alpha-PbO in No. 129
functional: r²SCAN+rVV10
atomic volume: 19.8 A^3/atom
lab value: volume = 19.88 Å³/atom (300 K, diffraction)

cubic Na$_2$WO$_4$, temperature: 300
functional: r²SCAN
max. principal κ$_L$ (300 K, BTE, r2SCAN): 2.42 W/(m·K)
average LTC at 300 K excluding isotope scattering, from r2SCAN Boltzmann transport calculations: 2.45 W/(m·K)
four-phonon contribution to the total scattering rate of heat-carrying phonons at 300 K (BTE, r2SCAN): 11 %
mean free path above which phonons carry half of the heat at 300 K (Boltzmann transport, r²SCAN): 11.0 nm

Ca$_3$Zn$_2$Ga$_2$ in No. 71, wavelength: 633, thickness: 10
functional: r²SCAN+rVV10, for the best-conducting or the mean polarisation
energy of the first plasmon for the polarisation of highest conductivity or averaged over polarisations: 12.22 eV

NaAl$_2$Se$_3$I in No. 8
functional: r²SCAN+rVV10
E$_f$: -1.06 eV/atom

Zr$_5$Si$_3$N in No. 193
functional: a learned potential, quasi-harmonic to first order, on a structure that the potential relaxed and DFT didn't
MLIP-predicted c-axis CTE at 300 K: 13.5 ppm/K

KSbBr$_2$F$_4$ in No. 84
functional: r²SCAN
atomic volume: 26.3 A^3/atom

W$_3$SiP$_2$ in No. 189
functional: r²SCAN
atomic volume: 14.6 A^3/atom

Ca$_3$YBC$_5$ in No. 6
functional: HSE06
theoretical smallest direct gap: 1.32 eV

spinel Lu$_2$CdS$_4$
functional: r²SCAN+rVV10
atomic volume: 23.9 A^3/atom
lab value: volume = 23.41 Å³/atom (diffraction)

KOH in No. 36
functional: r²SCAN+rVV10
E$_{nonpolar}$ − E$_{polar}$: 22.1 meV/atom
polarisation switching energy barrier E$_b$: 22.1 meV/atom

CaIrB$_2$ in No. 62
functional: PBEsol
E$_f$: -0.43 eV/atom

LiAuAs$_2$I$_8$ in No. 3
functional: r²SCAN
E$_f$: -0.34 eV/atom

K$_2$AuScI$_6$ in No. 123
functional: r²SCAN
ε$_∞$ (r2SCAN): 5.34

Ca$_2$Pd$_2$Al in No. 15
functional: r²SCAN, for the best-conducting or the mean polarisation
energy of the first plasmon for the polarisation of highest conductivity or averaged over polarisations: 9.02 eV

LiNi$_2$MnO$_4$ in No. 139
functional: r²SCAN+U
volumetric mass density: 5.58 g/cm^3
energy relative to competing phases: 36 meV/atom
electronic DOS g(E$_F$): 0.07 per eV per atom

Bi$_2$Te$_3$ in No. 12
functional: r²SCAN+D4
volumetric mass density: 7.55 g/cm^3
energy relative to competing phases: 67 meV/atom
lab value: Bi2Te3 (R-3m): density = 7.7 g/cm³ (300 K)

TaHSe$_2$ in No. 160
functional: optB86b-vdW
E$_f$: -0.76 eV/atom

Rb$_3$Ca$_2$Cl$_7$ in No. 139
functional: r²SCAN+rVV10
remark: without LO-TO splitting
highest-frequency Γ mode without LO–TO splitting: 307 cm^-1

1T-TiS$_2$ in No. 164
functional: r²SCAN+D4
volumetric mass density: 3.18 g/cm^3
energy relative to competing phases: -28 meV/atom
lab value: density = 3.22 g/cm³ (approximate)

Sc$_2$Cr$_3$O$_{12}$ in No. 148
functional: r²SCAN
ε$_∞$: 3.45
lowest optical phonon frequency: 16 cm^-1
highest zone-centre vibrational frequency including the LO shift: 1064 cm^-1
refractive index for light polarised along the slowest principal axis: 1.88
largest principal component of the Born dynamical charge on scandium: 5.74 e

Pt$_3$ZrTi$_2$S$_{12}$ in No. 162
functional: r²SCAN+rVV10
atomic volume: 19.8 A^3/atom

Ac$_3$I in No. 187
functional: r²SCAN
E$_f$: -0.59 eV/atom

Li4ICl3 in Pm-3m
functional: r²SCAN+rVV10
net spin moment: 0.00 μ_B/atom

defect chalcopyrite ZnIn$_2$Te$_4$
functional: DD-RSH-CAM with spin-orbit coupling
theoretical E$_{gap}$: 1.67 eV
lab value: band gap = 1.4 eV (indirect, photoconductivity)

Li2Si(CN2)3 in P63/mcm
functional: r²SCAN
net spin moment: 0.00 μ_B/atom

CaI$_2$ in No. 164
functional: r²SCAN
highest hole effective mass in any crystal direction: 1.91 m_e
splitting between the top two valence bands at the VBM: 0.23 eV
smallest splitting between the lowest and next conduction bands near the conduction band minimum: 1.62 eV
smallest energy separation to the next band among states near the valence band maximum: 0.17 eV
r2SCAN hole effective mass averaged in the layer plane: 1.91 m_e

In3Bi2 in I4/mmm
functional: a learned potential, harmonic, on a structure that the potential relaxed and DFT didn't
wavenumber of the lowest-lying q = 0 optical phonon computed with an ML potential (negative for an unstable mode): 19 cm^-1
highest Γ-point phonon frequency without LO-TO splitting (machine-learning potential): 136 cm^-1
lowest vibrational wavenumber among modes that double the unit cell (machine-learned force field, negative when imaginary): -16 cm^-1
MLIP minimum phonon frequency ω$_{min}$ (negative if imaginary, otherwise 0): -18 cm^-1
highest phonon wavenumber calculated with a machine-learning force field: 150 cm^-1

ordered AuBr$_{0.5}$Cl$_{0.5}$ in No. 51
functional: r²SCAN+rVV10
atomic volume: 26.2 A^3/atom

NaCu$_3$O$_2$ in No. 166
functional: r²SCAN
E$_f$: -0.71 eV/atom

Ba(N3)2 in C2/m
functional: HSE06
remark: without LO-TO splitting
highest-frequency Γ mode without LO–TO splitting: 2220 cm^-1

Na$_4$TiS$_4$ in No. 62
functional: r²SCAN+rVV10
net spin moment: 0.00 μ_B/atom

CsRbCl$_2$F$_2$ in No. 107
functional: r²SCAN
net spin moment: 0.00 μ_B/atom